Q: What does DFT-r2SCAN give for Mg3Pd2Zn (Cmmm) (on the lattice of Mg3Au2Zn)?
A: The mean distance to the nearest neighbour is 2.790 Å and the mean distance from the Pd site to its 14 nearest neighbours is 3.013 Å.

Task: estimate the DFT-r2SCAN result for rocksaline WMgN2 (-1% biaxial strain in the (0001) plane).
Answer: volume 9.5 Å³ per atom

Task: estimate the PET-OMat-S (machine-learned potential) result for layered perovskite MoSr2O4.
Answer: volume 14.9 Å³ per atom

In experiments on V2Ca3O8 (R3c), the band gap is 3.55 eV (powder, UV-vis diffuse reflectance).
Task: estimate the r2SCANh result for V2Ca3O8 (C2).
Answer: theoretical smallest direct gap 4.931 eV

Task: estimate the EAM (force field) result for FeCo6Pd (Pmm2).
Answer: shear modulus (Hill average) 55.53 GPa, Young's modulus (Hill average) 150.4 GPa, Poisson's ratio (Hill average) 0.355, longitudinal speed of sound in a polycrystal 5.192 km/s, transverse speed of sound in a polycrystal 2.464 km/s and elastic Debye temperature 363.5 K

Q: What does PET-OMAD-S (machine-learned potential) give for Sn2AuSrGe (I4mm) (remark: without LO-TO splitting)?
A: The top optical phonon is 204 cm⁻¹.

In the lab, ZnGeAs2 (I-42d) shows a band gap of 1.15 eV.
Q: What does DFT-r2SCAN give for chalcopyrite ZnGeAs2 (I-42d)?
A: The theoretical smallest direct gap is 0.584 eV.

Task: estimate the DFT-HSE06 result for Mn4WHf (P-3m1).
Answer: volume 12.7 Å³ per atom